Computed values

PBEsol run on In₃Na₂Br₄Cl (C2/m) (remark: doubtful) finished: mean electron mass = 0.43 electron masses
PBEsol run on ordered Lu₂Te₂.₅S₀.₅ (Pm) finished: bulk modulus = 34 GPa
PET-OMAD-S (machine-learned potential) run on Au₂RuOs₃Sc₆ (I4mm) finished: shear modulus (Hill average) = 58.87 GPa, Young's modulus (Hill average) = 154.8 GPa, highest zone-centre vibration of the computed cell = 317.7 cm⁻¹, energy of mixing from Sc3Ru2Au and Sc3Os2Au in the P4/mmm structure = 0.775 meV/atom, Poisson's ratio (Hill average) = 0.314, longitudinal speed of sound in a polycrystal = 4.451 km/s
SCAN+rVV10 run on ZnS (zinc sulfide) (P6₂22) finished: volume = 17.5 Å³ per atom [observed: ZnS (4-layer polytype, P63mc): volume 19.81 Å³/atom (diffraction)]